{"formula": "Sr2ZrPbO6", "sg": "Amm2", "xc": "DFT (PBE)", "volume [Å³/atom]": 15.5}
{"formula": "Zn2Ga3AlO8", "sg": "R-3m", "case": "-1.5% biaxial strain parallel to (0001)", "xc": "MACE-MPA-0 (machine-learned potential)", "volume [Å³/atom]": 10.3}
{"formula": "Y2TaNbO8", "sg": "C2", "case": "+1.5% strain applied along the [010] axis", "xc": "DFT (PBE)", "volume [Å³/atom]": 12.6}
{"formula": "Ag2TaNbO6", "sg": "R-3", "xc": "DFT-LDA", "volume [Å³/atom]": 11.6}
{"formula": "Ge2SbAlS5", "sg": "P3m1", "xc": "DFT-LDA", "volume [Å³/atom]": 19.3}
{"formula": "Ag2InSb", "sg": "Pmma", "xc": "MACE-MPA-0 (machine-learned potential)", "volume [Å³/atom]": 24.4}
{"formula": "Si5Ge3Sn2", "sg": "R3m", "case": "P = 1 GPa", "xc": "DFT (PBEsol)", "volume [Å³/atom]": 22.8}
{"formula": "MgHg5Se3Te3", "sg": "P3m1", "xc": "PET-OMat-S (machine-learned potential)", "volume [Å³/atom]": 33.2}
{"formula": "Hf2Mo", "sg": "P-3m1", "case": "P = 1 GPa", "xc": "PET-OMat-S (machine-learned potential)", "volume [Å³/atom]": 20.2}
{"formula": "Zn4InGaO7", "sg": "P6_3/mmc", "case": "+2.4% biaxial strain parallel to (0001)", "xc": "PET-OMat-S (machine-learned potential)", "volume [Å³/atom]": 12.7}
{"formula": "Sr2HfNbO6", "sg": "P4/mmm", "xc": "SevenNet-0 (machine-learned potential)", "volume [Å³/atom]": 14.0}
{"formula": "PbZnI4", "sg": "P3m1", "case": "+1.2% biaxial strain parallel to (0001)", "xc": "PBE+D3(BJ)", "volume [Å³/atom]": 36.6}
{"formula": "Ni2CuSn", "sg": "Fm-3m", "measured": "volume 13.05 Å³/atom (diffraction)", "xc": "DFT (PBE)", "volume [Å³/atom]": 13.4}
{"formula": "Hf4Zr2CN5", "sg": "Cm", "xc": "r2SCAN meta-GGA", "volume [Å³/atom]": 11.8}
{"formula": "Pt2Ni2GeSi", "sg": "P-6m2", "xc": "PET-OMat-S (machine-learned potential)", "volume [Å³/atom]": 13.3}
{"formula": "tetragonal ZrAl3", "case": "-1% biaxial strain parallel to (001)", "measured": "unstrained ZrAl3 (I4/mmm): volume 17.34 Å³/atom (diffraction)", "xc": "SevenNet-l3i5 (machine-learned potential)", "volume [Å³/atom]": 17.3}